In₉SnBi₂ (space group P4/mmm), neutral point defect V_In (site 2 of 4), simulation box of 24 atoms | HSE06 | electronic density of states near the Fermi level (within about 0.4 eV) 0.469 states/eV per atom
Sm₂CN₂O₂, film, in (112̄0) orientation,, thickness ≈ 10 Å | PBEsol | magnetic moment 1.43 μB per atom
A15 V₃Co | r2SCAN | electronic density of states near the Fermi level (within about 0.4 eV) 0.934 states/eV per atom
chalcopyrite AgGaSe₂, point defect Ti_Ga, substitution level 1/8 | PBEsol | energy of substitution -0.43 eV
CdIn₂SnO₆ (space group R3) | r2SCAN | unit-cell parameter a 5.517 Å | lattice parameter c 14.62 Å
HfNb₂N (space group P4/nmm) | PET-MAD-S 1.6 (machine-learned potential) | bulk elastic modulus 162 GPa
LaRhSiN (space group P4/nmm) | AM05 | electronic density of states near the Fermi level (within about 0.4 eV) 0.359 states/eV per atom
Ti₂AlN (space group P6₃/mmc), point defect Bi_Ti, substitution level 1/16 | PBEsol | electronic density of states near the Fermi level (within about 0.4 eV) 0.458 states/eV per atom
ScPdAg (space group I4mm) | r2SCAN | electronic density of states near the Fermi level (within about 0.4 eV) 0.510 states/eV per atom
GdAgSi (space group P6̄2m) | MACE-MPA-0 (machine-learned potential) | bulk elastic modulus 82 GPa
LiTl2FeF6 (space group Fm-3m), neutral Tl vacancy, 40-atom cell, from the pure elements | r2SCAN | formation energy E_f 3.31 eV
MoNCl₃ (space group P1̄), neutral point defect V_Mo (site 2 of 2), simulation box of 40 atoms | PBEsol+DMFT | largest paramagnetic-state d-shell local moment at long times 0.063 μ_B | max. d-shell μ_inst 1.665 μ_B
Ta₄WC₅(100) surface (space group C2/m), 18.0-Å-thick slab | PBEsol | E_vac − EF 4.35 eV
Pt4S3Se3Te2 (space group P1), As substituting for Te (site 1 of 2), 1 in 4 | r²SCAN+D3(BJ) | energy of substitution 0.28 eV
LaVOSe₂(010) surface (space group C2/m), 3.9-Å-thick slab | PBEsol+DMFT | largest paramagnetic-state d-shell local moment at long times 2.061 μ_B | max. d-shell μ_inst 2.427 μ_B
Sn₃PS₄F₃ (space group R3), neutral point defect Hᵢ, 33-atom simulation cell, with respect to the elemental phases | BEEF-vdW (remark: doubtful: it includes the strain energy of another functional's geometry) | formation energy E_f 1.18 eV
MgTlF₃ fluoroperovskite, point defect Cd_Tl, substitution level 1/8 | r2SCAN | unit-cell parameter a 4.071 Å | average distance from the dopant site to its 12 nearest neighbors 2.852 Å | relative change in mean atomic volume -0.696 %
Hf₂ZrPd₄As₄ (space group I4̄2m) | optB88-vdW (remark: doubtful: it includes the strain energy of another functional's geometry) | enthalpy of formation -0.62 eV per atom
Mg5RhAg (space group P4/mmm), Ru substituting for Rh, 1 in 4 | BEEF-vdW | energy of substitution 1.32 eV
TiCu2Al (space group Fm-3m), Cr substituting for Cu, 1 in 16 | PBEsol | electronic density of states near the Fermi level (within about 0.4 eV) 0.465 states/eV per atom
Mg₃TiCoRh₃ (space group I2₁2₁2₁) | MACE-MPA-0 (machine-learned potential) | V/N 14.7 A^3/atom
Cu₄ZnAl₃ (space group Pmma), point defect In_Al (site 1 of 3), substitution level 1/12 | PBEsol | electronic density of states near the Fermi level (within about 0.4 eV) 0.219 states/eV per atom
half-Heusler TiFeTe, point defect Cl_Te, substitution level 1/16 | r²SCAN+rVV10 | computed largest gap near EF 0.696 eV | computed HOMO-LUMO gap 0.057 eV
Hg₅O₄Cl₂ (space group Ibam), point defect N_O, substitution level 1/16 | r²SCAN+D3(BJ)-ATM | total magnetic moment per cell 1 μ_B | max. atomic spin moment ms 0.748 μ_B
YZrAs (space group P4/nmm) | r2SCAN | unit-cell parameter a 4.122 Å | lattice parameter c 7.907 Å | crystallographic density Dx 6.306 g/cm^3 | mean NN distance 2.947 Å | shortest interatomic distance 2.914 Å
CaRuO₄ (space group I4₁/amd), point defect Ir_Ru, substitution level 1/8 | LDA | total magnetic moment per cell 1 μ_B | max. atomic spin moment ms 0.910 μ_B
K₂PbSSe(010) surface (space group P2₁/m), 4.3-Å-thick slab | HSE06 | computed direct band gap 2.959 eV
Ta2NbMo8 (space group C2/m) | r²SCAN-L | electronic density of states near the Fermi level (within about 0.4 eV) 0.537 states/eV per atom
Ca₂InGaP₂ (space group P4mm) | PBEsol | V/N 23.6 A^3/atom
perovskite LaLuO₃, point defect Hf_La, substitution level 1/8 | r²SCAN+D3(BJ)-ATM | total magnetic moment per cell 1 μ_B | max. atomic spin moment ms 0.174 μ_B
EuGe2-type BaSi₂ | PET-MAD-S 1.6 (machine-learned potential) | V/N 25.4 A^3/atom [observed: volume 25.20 Å³/atom (diffraction)]
Ga₅Al₃N₆P₂ (space group Cm), point defect B_Al (site 3 of 3), substitution level 1/6 | PBEsol | energy of substitution 2.22 eV